Computed values

HfZrTi2O8 in #115, under biaxial strain of -0.8% in the (110) plane / AM05 / atomic volume 13 Å³ per atom
ZrMo3N4 in P-3m1, at 12 GPa / DFT (PBEsol) / atomic volume 10 Å³ per atom
Co3NiSi4 in #146, under biaxial strain of -1.5% in the (0001) plane / PET-OMat-S (machine-learned potential) / atomic volume 11 Å³ per atom
rutile SnO2 in P42/mnm, +1.6% biaxial strain in the (001) plane / MACE-MPA-0 (machine-learned potential) / atomic volume 13 Å³ per atom [expt.: unstrained SnO2 (P42/mnm): volume = 11.91 Å³/atom (diffraction)]
VMo3Ge4Si4 in #44 / DFT (PBE) / atomic volume 14 Å³ per atom
In4GaAsSb4 in #166, at 2 gigapascals / DFT-LDA / atomic volume 24 Å³ per atom
ordered CoGe0.25Si0.75 in #146 / GFN1-xTB (tight binding) / atomic volume 12 Å³ per atom
ordered Cd0.5Zn0.5Se in #115 / PET-OMAD-S (machine-learned potential) / atomic volume 25 Å³ per atom